Computed values

| Formula | Space group | Case | measured | Theory | Remark | Result |
|---|---|---|---|---|---|---|
| Pb4SnSTe4 | R3m | - | - | PBEsol | - | ΔEf -0.38 eV per atom |
| Ba3In2O6 | I4/mmm | - | - | GW (G0W0 from HSE06) | - | computed lowest direct band-gap energy E_dir 3.078 eV |
| MgCu2SiS4 | Pmn21 | -2.4% biaxial strain in the (010) plane | unstrained MgCu2SiS4 (Pmn21): volume 18.83 Å³/atom (293 K, diffraction) | r2SCAN | - | V/N 18.2 Å^3/atom |
| NaAgCdPbO4 | I-4 | - | - | HSEsol | doubtful | computed band gap 0.94 eV |
| RhPtB2 | I-4m2, tetragonal | under an applied pressure of 4.5 GPa | - | r2SCAN+SOC | - | V/N 13.1 Å^3/atom |
| FeInB2O6 | R-3, rhombohedral | -1% strain applied along the [11-20] axis | - | HSE06 | not the ground state; without LO-TO splitting | highest phonon wavenumber at q = 0 (without LO–TO splitting) 1265 cm^-1 |
| NiCoZr4 | I422, tetragonal | - | - | PBEsol | - | V/N 17.6 Å^3/atom |
| ordered Ni2Ge0.5Si0.5 | P4/mmm, tetragonal | - | - | MS-PBEl | - | density of states within about 0.2 eV of the Fermi energy 0.374 states/eV per atom |
| CdI2-type HfS2 | - | under an applied pressure of 4 GPa | HfS2 (P-3m1) at ambient pressure: band gap 1.96 eV (indirect) | MN12-SX | - | computed band gap 1.54 eV |
| BaSnS3 | R-3c | - | - | PBEsol | without LO-TO splitting | highest phonon wavenumber at q = 0 (without LO–TO splitting) 336 cm^-1 |
| CoIrSi2 | Pmn21, orthorhombic | - | - | r2SCAN | - | calculated density 9.963 g/cm3; nearest-neighbor distance averaged over all atoms 2.313 Å; a-axis lattice constant 3.051 Å; unit-cell parameter b 5.421 Å; c-axis lattice parameter 6.195 Å; average nearest-neighbor distance at the 10-coordinate Co site 2.573 Å |
| RuTiGe | P63/mmc, hexagonal | - | - | HSE06 | - | computed band gap 0.00 eV |